First-principles data

When Sr₂Ga₂Bi [Cmmm, No. 65] (+1% biaxial strain in the (001) plane) is calculated with PBEsol, the cell volume per atom is 29 Å³/atom.

When infinite-layer NdNiO₂ is calculated with optPBE-vdW, the cell volume per atom is 13 Å³/atom. In experiments on it, the volume is 12.61 Å³/atom (diffraction).

We ran HSE06 on chalcopyrite CuGaS2 [I-42d] and found that its cell volume per atom is 19 Å³/atom. Experimentally, it has a volume of 18.72 Å³/atom (diffraction).

We ran r²SCAN+D3(BJ) on Zn₃SiSe₂F₆ [P3̄m1, No. 164] and found that its cell volume per atom is 16 Å³/atom.

When MgSnP₂O₈ [C2/m, No. 12] (-1% biaxial strain in the (010) plane) is calculated with MACE-MPA-0 (machine-learned potential), the cell volume per atom is 12 Å³/atom.

When ZrSiC2 [P3m1] (-0.75% biaxial strain in the (0001) plane) is calculated with r2SCAN, the cell volume per atom is 13 Å³/atom.

When LaPtPb₂Si [I4mm, No. 107] (-1.2% uniaxial strain along [110]) is calculated with optB88-vdW, the cell volume per atom is 26 Å³/atom.

When SrRhAg₂F₈ [I4̄m2, No. 119] (at 8 GPa) is calculated with r2SCAN, the cell volume per atom is 13 Å³/atom.